Computed values

At the DFT-PBEsol level, Li2TaNbO6 in R3 (ε_[0001] = +3%, uniaxial) shows a mh* (harmonic average over directions) of 1.799 m0.
According to DFT (LDA), W4S5Se3 in P3m1 (-1% biaxial strain in the (0001) plane) has a mh* (harmonic average over directions) of 0.811 m0.
At the GFN1-xTB (tight binding) level, gallium arsenide in Fm-3m (in the InAs lattice) shows a bulk modulus B0 of 70 GPa. Measurements on unstrained GaAs (F-43m) find a bulk modulus of 76 GPa (polycrystal, 298 K).
At the CHGNet 0.3.0 (machine-learned potential) level, hafnium titanate in Pmn21 (ε_[010] = +1.5%, uniaxial) shows a strain energy of 0.383 meV/atom and a tension-positive uniaxial stress of 0.471 GPa.
At the WC level, a sheet of WSeTe shows a valence band maximum below the vacuum level of 4.8 eV.
At the DFT-PBEsol level, a two-dimensional (2D) nanosheet of boron nitride (biaxial strain ε∥ = +1.5%) shows a valence band maximum below the vacuum level of 6.0 eV.
According to PBE+D3(BJ), WSSe in P-6m2 (under biaxial strain of -1.6% in the (0001) plane) has a theoretical energy band gap of 0.6 eV. Measurements on WSSe (P3m1) find an optical gap of 1.9 eV (film, 1 layer, 0 K, photoluminescence).
At the DFT-PBEsol level, HZO in I-4m2 shows a cell volume per atom of 14 Å³ per atom.